Mg2Cd3HgS6 (P3m1) by PBEsol -> calculated direct band gap 0.887 eV
cubic ScRuNiGa (F-43m, cubic) by PBEsol (remark: without LO-TO splitting) -> maximum zone-center phonon frequency (no LO-TO splitting) 267 cm^-1
HgHfCl6 (R-3) by HSE06+BSE -> binding energy E_bind of the lowest momentum-direct exciton 0.613 eV, RI at 589 nm (incl. excitons) 2.259
monoclinic ordered Sb2Te1.25S1.75 (Pm, monoclinic) by LDA (remark: doubtful: it includes the strain energy of another functional's geometry) -> energy of mixing ΔE_mix (reference states: Sb2S3 and Sb2Te3, both in space group Pnma) 45.01 meV/atom
Ta2NbMo2Rh (I4/mmm) by PBEsol -> speed of sound (longitudinal, polycrystalline) 5.186 km s⁻¹, S-wave velocity of the polycrystalline material 2.446 km s⁻¹, Debye temperature from elastic constants 324.4 K
monoclinic Sc2Se3 (C2/m, monoclinic) by PBEsol -> V/N 23.4 Å^3/atom
rhombohedral Cs3K2AuSb2 (R-3m, rhombohedral), +2.4% isotropic strain within the (0001) plane by PET-OMAD-S (machine-learned potential) -> strain energy per atom 5.293 meV/atom, half-trace of the in-plane stress tensor (compression negative) 0.852 GPa
hexagonal ZrAg5 (P-62m, hexagonal) by PBEsol -> ρ(300 K) 20.6 μΩ·cm
cubic Ni2CuAl (Fm-3m, cubic) by PBEsol -> E_form -0.38 eV/atom [expt.: Ni2CuAl (alloy, Pm-3m): formation enthalpy = -155.6 kJ/mol, or -0.4032 eV/atom (high-temperature direct reaction calorimetry)]
orthorhombic BaYAgS2Te (Cmcm, orthorhombic) by r2SCAN -> electron effective mass 0.82 m_e
SrCaF4 (P4/mmm) by RPA@r2SCAN -> E_form -4.18 eV/atom
tetragonal Sr4BiTeSBr (I-4m2, tetragonal) by r2SCAN+SOC -> V/N 34.8 Å^3/atom